compound & symmetry & observed & method & result \\
\hline
HgZnNCl & P3m1 & - & PBE+D3(BJ) & formation energy from the elements 0.13 eV per atom \\
tantalum digermanide (TaGe$_{2}$) & Pnma & TaGe2 (phase not stated): band gap 0 eV (metallic, no gap) & DFT-LDA & calculated E$_{g}$ 0.00 eV \\
Ti$_{2}$WVSi$_{4}$ & Pmmm & - & r²SCAN & cell volume per atom 14.0 Å³/atom \\
cubic potassium hexabromotellurate(IV) & - & volume 34.47 Å³/atom (diffraction) & MACE-MPA-0 (machine-learned potential) & cell volume per atom 37.0 Å³/atom \\